Formula  Symmetry  System  Method  Remark  Result  measured
α-SnO  P4/nmm  -  PBE+D3(BJ)  without LO-TO splitting  top optical phonon 454 cm⁻¹  -
CCaO3  Pnma, #62  ε_biax = +0.8% in the (001) plane  r²SCAN  -  lattice constant a 6.654 Å; lattice constant b 8.585 Å; lattice constant c 4.388 Å; density 2.652 g/cm³; mean distance to the nearest neighbour 1.506 Å; shortest distance from O to its first shell of neighbours 1.283 Å  CCaO3 (Pnma): a = 5.742, b = 4.961, c = 7.97 Å (diffraction, on the paper's own axes); unstrained CCaO3 (orthorhombic, Pnma): density = 2930 kg/m³ (298 K)
bcc Fe  Im-3m  +1% biaxial strain in the (001) plane  EAM (force field)  -  energy relative to the unstrained cell 1.557 meV/atom; mean in-plane stress, positive in tension 2.137 GPa  -
Cd2O6SiSn  Fm-3m, #225  -  LDA  -  calculated band gap 0.00 eV  -
Hg5S3Se2  R-3m, #166  -  MACE-MPA-0 (machine-learned potential)  -  volume 23.0 Å³ per atom  -
Al5As2PSb2  Cm, #8  -2.4% [001] uniaxial strain  PBE+D3(BJ)  -  hole mass (harmonic mean over directions) 0.333 m_e  -
GeSSe  P3m1, #156  -  PET-MAD-S 1.6+D3(BJ) (machine-learned potential)  -  elastic constant C44 8.67 GPa  -
Ge2Te5Y2  P-3m1, #164  -  r²SCAN  -  calculated band gap 0.98 eV  -
hcp Y  P6_3/mmc, #194  -1.5% [11-20] uniaxial strain  MEAM (force field)  without LO-TO splitting  top optical phonon 140 cm⁻¹  -
TiSi  Cmmm  +1% biaxial strain in the (010) plane  PBEsol  -  lattice constant a 3.662 Å; lattice constant b 4.061 Å; lattice constant c 3.832 Å; density 4.426 g/cm³; mean distance to the nearest neighbour 2.650 Å; shortest distance from Si to its first shell of neighbours 2.650 Å  unstrained TiSi (Pnma): density = 4.21 g/cm³ (X-ray)
Al2As2GaP  P3m1, #156  ε_biax = +2% in the (0001) plane  WC  -  calculated band gap 1.05 eV  -
GaIn2Sb3  P3m1, #156  -  r²SCAN  -  bulk modulus 45 GPa  -